First-principles data

| formula | space group | system | functional | remark | result | experiment |
|---|---|---|---|---|---|---|
| MnTaO4 | P2/c | - | r2SCAN+U | - | formation energy -2.71 eV per atom | - |
| tetragonal titanium tin oxide (TiSn2O4) | P42/mbc | - | r2SCAN+rVV10 | - | electron effective mass 2.04 electron masses | - |
| tetragonal Hf2Ni2Pd intermetallic | P4/mbm | (001) surface plane, no spin | DFT-r2SCAN | - | surface energy 2.23 J/m² | - |
| alpha-magnesium orthosilicate | - | - | an optimally tuned hybrid (PBE-based) | - | computed excess of the least direct gap over the band gap, by the optimally tuned hybrid 0.00 eV; tuned share of exact exchange at short range 36.8 %; spread of the Wannier function that it's tuned on 0.83 Å² | - |
| tetragonal BeSO4 (beryllium sulfate) | I-4 | - | DFT-r2SCAN | - | formation energy -1.98 eV per atom | formation enthalpy -286 kcal/mol (298 K) |
| orthorhombic Ni3B (trinickel boride) | Pnma | (301) surface plane, no spin | DFT-r2SCAN | - | surface energy 2.71 J/m² | - |
| hexagonal divanadium nitride | - | - | DFT-r2SCAN | - | shear modulus 151 GPa; Young's modulus 385 GPa | - |
| monoclinic Cu2ZnSnTe2Se2 | C2 | - | r2SCANh | - | computed least direct gap 0.60 eV; density 5.85 g/cm³; energy above competing phases 26 meV/atom | - |
| monoclinic Sr4TmO(BO3)3 | Cm | - | r2SCAN+rVV10 | 4f moments left out | magnetic moment 0.00 μB per atom | - |
| Bi2Ti4O11 | C2/m | V on Ti's site | r2SCAN, against HSE06's band edges | - | defect's donor level, below the conduction-band bottom 1.25 eV; defect's acceptor level, above the valence-band top 2.78 eV; defect's deepest level, from the nearer band edge 1.25 eV | - |
| tetragonal copper magnesium indium telluride (CuMgInTe3) | I-42d | - | DFT-HSE06 | - | computed band gap 1.50 eV | - |
| rhombohedral MgZrO3 (magnesium zirconate) | R3c | - | DFT-HSE06 | - | volume 11.4 Å³ per atom | - |
| elpasolite Cs2LiLuCl6 | - | - | DFT-HSE06 | - | computed least direct gap 6.76 eV | - |
| α-lithium praseodymium tungstate | - | - | DFT-r2SCAN | - | volume 13.1 Å³ per atom | volume 12.93 Å³/atom (diffraction) |
| orthorhombic BaZn2As2 | - | - | DFT-HSE06 | - | computed band gap 0.78 eV | BaZn2As2 (tetragonal ThCr2Si2-type (beta), I4/mmm): band gap 0.23 eV (ceramic, four-probe dc conductivity) |
| monoclinic cesium tin selenide (Cs2SnSe3) | C2/m | (110) surface plane | r2SCAN+rVV10 | perhaps lowered by a distortion | surface energy 0.21 J/m² | - |